Calculated properties

ordered Mg0.5Zn0.5SnSb2 in I-4 by GGA-PBEsol => V/N 33 Å³ per atom
Ca2MgZn3O6 in R3, -2% biaxial strain in the (0001) plane by rigid-ion Morse (force field) => V/N 13 Å³ per atom
Mn2ZnTe3 in P-3m1, -1% uniaxial strain along [0001] by LDA => V/N 21 Å³ per atom
ErPtFeGe2 in P21/m by GGA-PBE => V/N 17 Å³ per atom
Fe5Co3 in Im-3m, -0.8% biaxial strain in the (001) plane by SevenNet-l3i5 (machine-learned potential) => V/N 11 Å³ per atom
Hf3SnO8 in P4/mmm by GGA-PBEsol => V/N 11 Å³ per atom
ordered Zr0.5Hf0.5O2 in P2_1 by GGA-PBEsol => V/N 11 Å³ per atom
hcp copper in P6_3/mmc by GFN1-xTB (tight binding) => V/N 14 Å³ per atom [observed: Cu (Fm-3m): volume = 11.79 Å³/atom (293 K, diffraction)]
damiaoite (PtIn2) by GGA-PBE => V/N 23 Å³ per atom [observed: volume = 21.37 Å³/atom (diffraction)]
TaNbN in P4/nmm, +1% biaxial strain in the (110) plane by GGA-PBEsol => V/N 13 Å³ per atom
MnFePt2 in I-4m2, -1% uniaxial strain along [001] by MACE-MPA-0 (machine-learned potential) => V/N 14 Å³ per atom
Cu3Au-type Pt3Zn by RPBE => V/N 15 Å³ per atom [observed: volume = 14.75 Å³/atom (diffraction)]